{"compound": "Mg7In5", "space_group": "C2/m", "method": "r²SCAN", "cell volume per atom [Å3/atom]": 23.1}
{"compound": "chalcopyrite AgAlS2", "method": "r²SCAN+rVV10", "cell volume per atom [Å3/atom]": 21.0, "measured": "volume 20.80 Å³/atom (diffraction)"}
{"compound": "Hg2Ge2As3P", "space_group": "C2", "method": "HSE", "cell volume per atom [Å3/atom]": 24.6}
{"compound": "MgTa3Ru4", "space_group": "Pmmm", "method": "r²SCAN", "cell volume per atom [Å3/atom]": 15.4}
{"compound": "Y3RuO7", "space_group": "Amm2", "method": "r²SCAN", "cell volume per atom [Å3/atom]": 12.8}
{"compound": "Y2PbTe", "space_group": "I41/amd", "method": "r²SCAN+rVV10", "cell volume per atom [Å3/atom]": 30.0}
{"compound": "Ba4Ir2O9", "space_group": "P-3m1", "method": "r²SCAN", "cell volume per atom [Å3/atom]": 15.9}
{"compound": "AcNb4O6", "space_group": "P4/mmm", "method": "r²SCAN", "cell volume per atom [Å3/atom]": 12.9}
{"compound": "Y6VO12", "space_group": "R-3", "method": "r²SCAN", "cell volume per atom [Å3/atom]": 13.1}
{"compound": "Ti3Ir3Al2", "space_group": "R3m", "method": "GGA-PBEsol", "cell volume per atom [Å3/atom]": 14.3}
{"compound": "Ti5TaN6", "space_group": "P6_3/mmc", "method": "r²SCAN", "cell volume per atom [Å3/atom]": 9.7}
{"compound": "BaCdPF", "space_group": "P4/nmm", "method": "r²SCAN", "cell volume per atom [Å3/atom]": 22.5}
{"compound": "marcasite-type CrSb2", "method": "r²SCAN", "cell volume per atom [Å3/atom]": 23.4, "measured": "volume 22.59 Å³/atom (diffraction)"}
{"compound": "Nb2FeCo3", "space_group": "P6_3/mmc", "method": "r²SCAN", "cell volume per atom [Å3/atom]": 13.1}
{"compound": "Li2Sn(OH)6", "space_group": "P21/c", "method": "r²SCAN", "cell volume per atom [Å3/atom]": 8.5}
{"compound": "Zr5Sn3O", "space_group": "P6_3/mcm", "method": "r²SCAN", "cell volume per atom [Å3/atom]": 19.8}